{"formula": "B-type Sc2O3", "xc": "DSH", "computed width of the largest electronic gap close to EF [eV]": 6.476, "computed gap between the highest occupied and lowest unoccupied levels [eV]": 6.476, "experiment": "Sc2O3 (Ia-3): band gap = 6.3 eV"}
{"formula": "Sn2PtS3Se3", "sg": "P3m1, #156", "xc": "HISS", "computed width of the largest electronic gap close to EF [eV]": 1.122, "computed gap between the highest occupied and lowest unoccupied levels [eV]": 1.122}
{"formula": "Cu3PS4", "sg": "Pmn2_1, #31", "xc": "DD-r²SCANH", "computed width of the largest electronic gap close to EF [eV]": 2.159, "computed gap between the highest occupied and lowest unoccupied levels [eV]": 2.159}
{"formula": "In5Ga3Se7S", "sg": "P1, #1", "xc": "HSE06+D3(BJ)", "computed width of the largest electronic gap close to EF [eV]": 1.365, "computed gap between the highest occupied and lowest unoccupied levels [eV]": 1.365}